* YAl2InN4 (yttrium aluminum indium nitride) in I-4m2, tetragonal: MACE-MPA-0 (machine-learned potential) (remark: without LO-TO splitting) highest Γ-point phonon frequency 612 cm⁻¹
* alpha-PbO in P4/nmm: LDA softest optical mode frequency at q = 0 (negative if unstable) 87.28 cm⁻¹
* PtPdSe2S2, sheet, +1.5% uniaxial strain along the shortest lattice vector: HSE06@PBE (remark: doubtful) CBM depth below vacuum 4.33 eV
* Cu2O (copper oxide) in Pn-3m, cubic, +1.6% biaxial strain parallel to (110): PBE crystal density 5.921 g/cc, mean distance to the closest neighbouring atom 1.868 Å, distance from copper to the closest atom in its first coordination shell 1.867 Å, longest center-to-vertex distance in the Cu coordination polyhedron 1.872 Å, out-of-plane strain normal to (110) -2.792 %; vs lab value: unstrained Cu2O (cubic, Pn-3m): density 6 g/cm³ (298 K)
* SnWO5 (tin tungsten oxide) in I4mm, tetragonal: SevenNet-l3i5 (machine-learned potential) V/N 19.3 Å^3/atom
* Mg2Zn3O5 (magnesium zinc oxide) in Cm, monoclinic: AM05 effective mass of electrons 0.25 m0
* Pr3GaC (praseodymium gallium carbide) in Pm-3m, cubic: PBE density of states within about 0.2 eV of the Fermi energy 3.915 states/eV per atom, spin polarization P close to the Fermi level 83.54 %, maximum site-projected spin moment 1.853 μB
* ScAlN2 (scandium aluminum nitride) in P4/mmm, tetragonal: GW (G₀W₀@PBE) calculated lowest direct band-gap energy E_dir 1.625 eV
* SiC in R-3m: HSE06@PBE calculated electronic band gap 1.15 eV; vs lab value: SiC (4H polytype, P63mc): band gap 3.26 eV
* NbWSi4 in Amm2, +2.25% biaxial strain in the (010) plane: PET-OMat-S (machine-learned potential) V/N 14.8 Å^3/atom
* ScIn7N8 (scandium indium nitride) in C2/m, monoclinic: LDA (remark: doubtful: the gap is so narrow that the bands may be crossed or inverted) calculated electronic band gap 0.13 eV
* Rb4NiO3 (rubidium nickel oxide) in P-1, triclinic: r²SCAN net magnetization 0.25 μB per atom
* WMoN2 in Pmm2: PBE softest optical mode frequency at q = 0 (negative if unstable) 95.47 cm⁻¹
* HfZr3O8 (hafnium zirconium oxide) in I-42m, tetragonal, -1.6% biaxial strain parallel to (110): PET-OMAD-S (machine-learned potential) E(ε) − E(0) 5.324 meV/atom, mean in-plane stress σ∥ (positive = tensile) -5.012 GPa
* MgZnO2 in P-4m2, -2% biaxial strain in the (001) plane: PBE+D4 V/N 12.1 Å^3/atom
* Si-I: r2SCAN+rVV10 calculated lowest direct band-gap energy E_dir 2.750 eV; vs lab value: smallest direct gap 3.4 eV (300 K)